Computed values

orthorhombic TiCrTa2O8 in No. 44 by hybrid DFT (HSE06) => computed band gap 1.69 eV
diamond-cubic germanium in No. 227 by Tersoff (force field) => shear modulus (Hill average) 58.05 GPa, Young's modulus (Hill average) 138.7 GPa, elastic constant C11 138.5 GPa, elastic constant C12 44.42 GPa, elastic constant C44 66.82 GPa, Poisson's ratio (Hill average) 0.195; vs measured: shear modulus = 54.8 GPa, Young's modulus = 131.7 GPa (298 K), C11 = 128.53 GPa (single crystal, 293 K, high purity), C12 = 48.3 GPa (single crystal, 298 K), C44 = 67 GPa (single crystal, 293 K, ultrasonic), Poisson's ratio = 0.279
monoclinic TaSnS2Se2 in No. 6, antimony incorporated on the selenium sublattice (SbSe) (next to 2 Sn and 1 Ta), sublattice concentration 1/8 by r2SCAN+rVV10 => density of states within about 0.4 eV of the Fermi level 0.250 states/eV per atom
trigonal CoNiCu in No. 156 by SevenNet-0 (machine-learned potential) (remark: without LO-TO splitting) => top optical phonon 225 cm-1
trigonal Al3PAsSb in No. 156, neutral vacancy on the arsenic sublattice (VAs), cell size N_atoms = 24 by DFT (r2SCAN) => mean outward shift of the defect site's first shell of neighbours -0.149 Å, largest shift of a host atom 0.345 Å
tetragonal MgZnO2 in No. 123, neutral vacancy on the zinc sublattice (VZn), cell size N_atoms = 32 by LAK (remark: doubtful: the moment doesn't fit the electron count, so bands are partly filled on this k-mesh) => net spin moment of the cell 1.776 μB, largest spin moment on one atom 0.129 μB
K4HgP2 in R-3m by DFT (r2SCAN) => volume 35.8 Å³/atom; vs measured: volume = 35.78 Å³/atom (diffraction)
rhombohedral TiHfCN in No. 160, neutral nitrogen self-interstitial (N_{i}), 28-atom supercell, elemental reference states by DFT (PBE) => defect formation energy 2.52 eV
SnGe5N8 in R-3m, C substituting for N (next to 4 Ge), 1 in 16 by DFT-LDA => lattice constant a 5.867 Å, lattice constant c 14.62 Å, mean distance from the doped site to its 4 nearest neighbours 2.032 Å, change in volume per atom 0.884 %
WCr2Si6 in C222 by DFT (PBEsol) => volume 12.3 Å³/atom
anti-CdCl2-type diyttrium carbide (11-20) surface, 5.4 Å thin film by DFT (PBE) => work function 2.93 eV; vs measured: Y2C (R-3m): work function = 2.9 eV (polycrystal, photoelectron spectroscopy)
AlB4As5 in R3m, (11-20) surface, 5.3 Å film by DFT (PBEsol) => surface energy 1.18 J/m2
tetragonal NiCu2Zn in No. 123, neutral copper-on-zinc antisite (CuZn), in-plane strain: -1.6% biaxial, plane: (001), cell size: 32 atoms, μ_i = μ_i(pure element) by RPBE (remark: doubtful: it includes the strain energy of another functional's geometry) => defect formation energy 0.43 eV
tetragonal MgPbO2 in No. 99, sheet, 1-layer slab by HSE06@PBE (remark: doubtful) => ionization energy 5.33 eV
delafossite PdCoO2 by PET-MAD-S 1.6 (machine-learned potential) => volume 10.2 Å³/atom
Al3In2GaSe6, sheet by HSE03 (remark: doubtful: it includes the strain energy of another functional's geometry) => energy of mixing from In5GaSe6 and Al5GaSe6 as such sheets -15.46 meV/atom
2H-WS2 in P63/mmc, neutral W vacancy, under +2.4% of biaxial strain in the (0001) plane, 24-atom cell by DFT-LDA (remark: doubtful) => net spin moment of the cell 0.009 μB
monoclinic rubidium dihydrogen phosphate in No. 11 by DFT (PBE) => energy of formation -1.82 eV/atom; vs measured: RbH2PO4 (I-42d): formation enthalpy = -1569.7 kJ/mol (298 K)
trigonal WSSe in No. 164, sheet, layer count 3 by hybrid DFT (HSE06) (remark: doubtful) => electron affinity 4.13 eV
GaAl4, (001) film, approx. thickness: 12 Å, orientation: {311} (parent cubic basis) by optB88-vdW (remark: doubtful) => density of states within about 0.2 eV of the Fermi level 0.332 states/eV per atom
monoclinic TiIrBr6 in No. 5, sheet, 1-layer slab by DFT-LDA => ionization energy 4.96 eV
rhombohedral YBiI6 in No. 146 by DFT-LDA => lowest optical phonon at the zone centre (negative if imaginary) 36.48 cm⁻¹
monoclinic SnSiO4 in No. 4, phosphorus incorporated on the oxygen sublattice (PO) (site 1 of 4), sublattice concentration 1/16 by DFT (r2SCAN) => net spin moment of the cell 1 μB, largest spin moment on one atom 0.398 μB
SnSi2CGe2 in P3m1, (11-20) surface, 7.6 Å film by DFT (PBEsol) => ionization energy 4.63 eV
PdTeSe in P3m1, (11-20) surface, 9.8 Å film by DFT-LDA => density of states within about 0.2 eV of the Fermi level 0.280 states/eV per atom
BiSbSeTe2 in P21/m by SevenNet-0+D3(BJ) (machine-learned potential) => volume 30.7 Å³/atom
zinc-blende gallium antimonide by PET-MAD-S 1.6 (machine-learned potential) => longitudinal speed of sound in a polycrystal 3.976 km/s, transverse speed of sound in a polycrystal 2.286 km/s, elastic Debye temperature 246.3 K; vs measured: longitudinal speed of sound = 4.3 km/s, transverse speed of sound = 2.52 km/s, Debye temperature = 266 K (referred to 0 K)
orthorhombic silver metagermanate (100) surface in No. 59, 4.6 Å thin film by DFT (r2SCAN) => surface energy 0.87 J/m2
TaSiC2 in P3m1 by optB88-vdW => density of states within about 0.4 eV of the Fermi level 0.338 states/eV per atom
monoclinic zinc germanium nitride (010) surface in No. 14, 6.4 Å thin film by DFT (PBEsol) => computed band gap 1.54 eV; vs measured: bulk ZnGeN2 (Pna21): band gap = 3.3 eV (approximate value)
tetragonal potassium tetrachloroaurate (100) surface in No. 140, 10.6 Å thin film by PW91 => ionization energy 6.84 eV
Y-123 (YBa2Cu3O7), chlorine incorporated on the oxygen sublattice (ClO) (site 3 of 4), 14.3% Cl doping by DFT (PBEsol) (remark: doubtful) => density of states within about 0.4 eV of the Fermi level 0.406 states/eV per atom